[BEEF-vdW] MnCo [Pnma]: cell volume per atom = 10.5 A^3/atom
[r2SCAN+rVV10] Nb6Au7 [R-3m]: cell volume per atom = 17.7 A^3/atom
[r2SCAN] Mg2La3Sn [Cmmm], uniaxial strain ∥ [010]: -1.2%: cell volume per atom = 30.9 A^3/atom
[LAK] ZrNbO4 [R-3m]: cell volume per atom = 11.1 A^3/atom
[r2SCAN] Y3NiZn2Al3 [P-62m], uniaxial strain ∥ [0001]: -2%: cell volume per atom = 19.4 A^3/atom
[MACE-MPA-0 (machine-learned potential)] ZrPdAg [I4mm]: cell volume per atom = 18.5 A^3/atom
[LDA] D022 NbPd3 [I4/mmm]: cell volume per atom = 14.6 A^3/atom; vs measured: volume = 15.01 Å³/atom (diffraction)
[MACE-MPA-0 (machine-learned potential)] chalcopyrite copper aluminum sulfide [I-42d], -2% (110) biaxial strain: cell volume per atom = 18.4 A^3/atom; vs measured: unstrained CuAlS2 (I-42d): volume = 18.57 Å³/atom (diffraction)
[r2SCAN] Li2PbSnS2Se2 [P-42m], P2 order with 67% unlike pairs: cell volume per atom = 24.0 A^3/atom
[PET-OMat-S (machine-learned potential)] Ba2HfGeO6 [P4/mmm], uniaxial strain ∥ [100]: +2%: cell volume per atom = 13.9 A^3/atom
[PBEsol] Co5Pd3 [R3m], pressurized to 2.5 GPa: cell volume per atom = 12.1 A^3/atom
[HSE06] SrCu2SiTe4 [I222]: cell volume per atom = 29.7 A^3/atom
[PBEsol] CsCrTe2 [R3m], +1% biaxial strain in the (0001) plane: cell volume per atom = 31.5 A^3/atom
[PBEsol] Zr3Cr2Cu [Cmmm]: cell volume per atom = 16.6 A^3/atom
[PBEsol] NiCo2HfO6 [R3], +0.8% biaxial strain in the (0001) plane: cell volume per atom = 9.6 A^3/atom
[PBEsol] Fe5Ge [P-3m1]: cell volume per atom = 11.1 A^3/atom